demicheleite-(Br) (BiSBr), under uniaxial strain of +0.75% in the [010] direction by DFT (LDA) → average electron effective mass 0.36 m0
Zr4Ni4GeSi3 (Pm, No. 6) by MACE-MPA-0 (machine-learned potential) → atomic volume 15 Å^3/atom
Ge5SnN8 (Pm, No. 6), (100) in-plane biaxial strain of -0.5% by DFT-PBE → unit-cell edge length a 8.208 Å, unit-cell parameter b 3.154 Å, lattice parameter c 8.242 Å, volumetric mass density 5.284 g/cc, mean nearest-neighbour distance 1.864 Å, d_min(Sn–first shell) 1.977 Å
HfSiC2 (P6_3mc, No. 186) by DFT-PBEsol → E_form 0.0 eV/atom
Mg3CdZn2S6 (P3m1), on the lattice of Mg3CdZn2Se6 by revPBE → calculated minimum direct band gap 1.647 eV
TiSiO4 (F-43m) by hybrid DFT (HSE06) → calculated minimum direct band gap 5.970 eV
InGaNSb (Cm, No. 8) by vdW-DF-cx → atomic volume 21 Å^3/atom
BaSrZr2O6 (Amm2), on the lattice of BaSrTi2O6 by PBE+U → calculated minimum direct band gap 3.384 eV
Cd3PBi (Cmme, No. 67), at 1 GPa by SevenNet-0 (machine-learned potential) (remark: doubtful: it relaxed to a cell whose proportions differ from the given one's by over 8%) → atomic volume 26 Å^3/atom
MnCu7As4 (Amm2), on the lattice of MnCu7Sb4 by DFT-PBE → mean nearest-neighbour distance 2.616 Å, mean distance d_avg of the 9 nearest atoms from the As site 2.738 Å
SrLaAlO4 (I4mm) by DFT (r2SCAN) → unit-cell edge length a 3.766 Å, lattice parameter c 12.51 Å, volumetric mass density 5.945 g/cc, mean nearest-neighbour distance 2.088 Å; vs lab value: SrLaAlO4 (tetragonal, I4/mmm): density = 5.93 g/cm³
HfZr3O8 (R-3m), at 7.5 GPa by optB88-vdW → calculated E_gap 3.5 eV
PbZnSSe (R3m, No. 160) by PET-OMAD-S (machine-learned potential) → atomic volume 22 Å^3/atom
NiCo5Pd2 (P3m1), +3% biaxial strain in the (0001) plane, other dimensions held by DFT (LDA) → mean nearest-neighbour distance 2.463 Å, d_min(Co–first shell) 2.405 Å, largest Co–ligand distance in the first coordination shell 2.610 Å
ZrTiNb2N4 (R3m, No. 160), (0001) in-plane biaxial strain of -1% by optB88-vdW → D(E) averaged from about 0.2 eV below to about 0.2 eV above EF 0.415 states/eV per atom
19H-SiC (P3m1, No. 156), under uniaxial strain of +3% in the [0001] direction by DFT-PBEsol → mean lateral strain ε_lat -0.242 %
Cd3ZnS4 (P-43m), at 1.5 GPa by DFT (LDA) → atomic volume 22 Å^3/atom
AgInCuSn (Pm), at 6 GPa by DFT-PBEsol → D(E) averaged from about 0.2 eV below to about 0.2 eV above EF 0.328 states/eV per atom
rhombohedral BiFeO3 (R3c), at 10 GPa by DFT (r2SCAN) → atomic volume 12 Å^3/atom; vs lab value: BiFeO3 (R3c) at ambient pressure: volume = 12.46 Å³/atom (298 K, diffraction)
CdZn6Se2Te5 (R3m, No. 160) by Stillinger-Weber (force field) → atomic volume 27 Å^3/atom
ScGe2SbTe5 (P3m1) by rVV10 → K0 41 GPa
PdZnP4 (Pc, No. 7), under uniaxial strain of -2% in the [001] direction by DFT-PBEsol → largest P–ligand distance in the first coordination shell 2.418 Å, mean lateral strain ε_lat 0.523 %
MgGeN2 (R-3m, No. 166), (0001) in-plane biaxial strain of +1% by DFT-PBEsol → calculated E_gap 2.3 eV; vs lab value: MgGeN2 (Pna21): band gap = 4.28 eV (film, optical transmittance)
Sn3Ge5Se7Te (Pm, No. 6) by DFT (LDA) → K0 37 GPa
AgScTa2O7 (P4/mmm, No. 123) by DFT-PBEsol → directional harmonic mean hole mass ⟨1/mh*⟩⁻¹ 1.153 m0
RbMnPdF5 (Imma) by PBE+U → atomic volume 17 Å^3/atom
Ru2CoCu (Pmmm, No. 47), +3% biaxial strain parallel to (001), zero out-of-plane strain by DFT-PBE (remark: doubtful) → D(E) averaged from about 0.2 eV below to about 0.2 eV above EF 1.467 states/eV per atom, average electron speed at the Fermi level 2.806 10⁵ m/s
GeSn3S7Se (P3m1) by DFT (LDA) (remark: doubtful: the gap is so narrow that the bands may be inverted) → directional harmonic mean hole mass ⟨1/mh*⟩⁻¹ 0.851 m0
NbTaCSi (R3m), at 5 GPa by DFT (r2SCAN) → volume change -2.335 %
ScGaAl2N4 (P3m1, No. 156) by DFT (LDA) → directional harmonic mean hole mass ⟨1/mh*⟩⁻¹ 0.766 m0
RbAgGeF6 (P3m1, No. 156), under uniaxial strain of -0.8% in the [0001] direction by DFT (LDA) (remark: doubtful: it relaxed to a cell whose proportions differ from the given one's by over 8%) → atomic volume 13 Å^3/atom
orthorhombic tridymite (SiO2) (C222_1, No. 20), uniaxial [100] strain of +1.6%, laterally clamped by DFT (r2SCAN) → calculated minimum direct band gap 6.302 eV; vs lab value: unstrained SiO2 (P42/mnm): optical gap = 8.75 eV (single crystal, 290 K, optical absorption threshold)